DFT-PBEsol predicts that CuPt-ordered Ga0.5Al0.5As has a lattice constant a of 4.023 angstrom, a c-axis lattice parameter of 19.70 angstrom, a theoretical density of 4.450 g/cm^3, an average nearest-neighbour interatomic distance of 2.461 angstrom and a minimum distance between any two atoms of 2.459 angstrom.

PET-OMat-S (machine-learned potential) predicts that Sn2Ag2Co (space group P-6m2) has a G_Hill of 38.79 GPa, an E_VRH of 101.9 GPa, an elastic constant C11 of 143.7 GPa, an elastic constant C12 of 72.29 GPa, an elastic constant C13 of 57.54 GPa and an elastic constant C33 of 158.2 GPa.

HSE06@PBE predicts that ordered In0.6Al0.4P (space group Cm) has a computed max. energy gap near EF of 1.916 eV and a computed energy gap between occupied and unoccupied states of 1.916 eV. Experimentally, In0.6Al0.4P (alloy, P63mc) has a band gap of 2.23 eV (nanostructure, 300 K, photoluminescence).

DFT-PBE predicts that a neutral Au monovacancy (8-fold site) in BiAu2InSb2 (space group R3m) (24-atom cell, from the pure elements) has a formation energy of 0.48 eV.

PBE+D3(BJ) gives a substitutional I impurity at the Br site in GaSBr (space group Pmmn) (1 in 8) a computed max. energy gap near EF of 1.405 eV and a computed energy gap between occupied and unoccupied states of 1.405 eV.

DFT-PBE predicts that corundum-type Ti2O3 has a cell volume per atom of 10.6 Å³ per atom. In the lab, it shows a volume of 10.53 Å³/atom (diffraction).

PET-OMat-S (machine-learned potential) gives a neutral Hf monovacancy in HfGeO4 (space group I41/a) (24-atom cell, from the pure elements) a formation energy of 16.67 eV.

r²SCAN+D3(BJ) gives a sheet of Ga2SeS (space group R3m) (2 layers) (remark: doubtful) an ionization potential of 5.70 eV.

DFT (LDA) gives a two-dimensional crystal of ordered SnS1.8Se0.2 (space group Cm) (2 layers) (remark: doubtful) an electron effective mass of 0.36 m0.

PET-OMAD-S (machine-learned potential) predicts that Ga2NAs (space group P3m1) has a cell volume per atom of 16.7 Å³ per atom.

DFT-PBEsol gives a substitutional Au impurity at the Ni site in Co2NiS4 (space group I41/amd) (1 in 4) a ΔE_sub of 1.38 eV.

DFT-PBE gives Ga substituting for In (next to 10 Au and 2 Ni) in Ni5Au7AgIn3 (space group Amm2) (1 in 6) (remark: doubtful: it includes the strain energy of another functional's geometry) a ΔE_sub of -0.09 eV.

PBE0@PBE gives the (0001) surface of CO2 (space group P3121) (7.7 Å film) a computed min. direct gap of 8.594 eV.

DFT-PBEsol gives the rutile VO2 (1 0 0) surface (space group P42/mnm) (6.9 Å film) a D(E) averaged from about 0.2 eV below to about 0.2 eV above EF of 0.441 states/eV per atom, a spin polarisation of the electronic states near the Fermi level of 82.20 % and a max. atomic spin moment ms of 1.393 μ_B.

DFT (r2SCAN) predicts that the TlAgTe (0 1 0) surface (space group Pnma) (4.8 Å film) has a surface energy per unit area of 0.26 J/m^2.

DFT (LDA) predicts that Sn substituting for Al (site 5 of 8) in Al8P7As (space group Cm) (12.5% Sn) has a computed max. energy gap near EF of 0.307 eV and a computed energy gap between occupied and unoccupied states of 0.000 eV.